DFT results

DFT (PBEsol) run on TiTaW2Si2 in Fmm2 (remark: without LO-TO splitting) finished: top optical phonon = 471 cm⁻¹
DFT (r2SCAN) run on cubic Pt6AgSb in Fm-3m finished: density of states within about 0.2 eV of the Fermi level = 0.694 states/eV per atom
DFT (r2SCAN) run on tetragonal NaAuC2 in P4/mmm finished: energy of formation = 0.1 eV per atom
DFT-LDA run on monoclinic Cd3Zn3Se2Te4 in Cm (remark: doubtful: it includes the strain energy of another functional's geometry) finished: energy of formation = -0.3 eV per atom
DFT (PBEsol) run on monoclinic NiBi2 in C2/m, at 1 GPa finished: density of states within about 0.2 eV of the Fermi level = 0.445 states/eV per atom
HSEsol run on MgTiF6 in R-3 finished: calculated smallest direct gap = 6.975 eV
hybrid DFT (HSE06) run on cubic HfFeIrIn in F-43m finished: bulk modulus = 199 GPa
DFT-LDA run on VPd in P4/mmm finished: elastic Debye temperature = 473.5 K
DFT (PBEsol) run on trigonal Li2AlO2F in P-3m1 finished: bulk modulus = 124 GPa
optB86b-vdW+U run on rhombohedral CaNi4O8 in R-3m, +1.5% biaxial strain in the (0001) plane, other dimensions held finished: net moment = 0.2 μB per atom
hybrid DFT (HSE06) run on Ti3TaIn2 in P4/mmm, at 5 GPa finished: lowest optical phonon at the zone centre (negative if imaginary) = 102.3 cm⁻¹
PET-MAD-S 1.6 (machine-learned potential) run on orthorhombic gallium(III) sulfide (Ga2S3) in Imm2, +0.5% biaxial strain in the (001) plane finished: volume = 22 Å³ per atom [experimental value: unstrained Ga2S3 (Cc): volume 21.34 Å³/atom (294 K, diffraction)]
r2SCAN+D3(BJ) run on monoclinic Zn2HfSnO6 in P21/c (remark: doubtful: it includes the strain energy of another functional's geometry) finished: energy of mixing from ZnHfO3 and ZnSnO3 in the Pnma structure = 0.311 meV/atom
r2SCAN+rVV10 run on tetragonal BaPbGa2Al2Se8 in P422 finished: energy of formation = -1.1 eV per atom
hybrid DFT (HSE06) run on monoclinic Ag2InGaF6 in C2/m (remark: without LO-TO splitting) finished: top optical phonon = 526 cm⁻¹
hybrid DFT (HSE06) run on orthorhombic BaZn2BiP in F222 finished: density of states within about 0.4 eV of the Fermi level = 0.223 states/eV per atom, energy of mixing from BaZn2Bi2 and BaZn2P2 in the I4/mmm structure = 84.50 meV/atom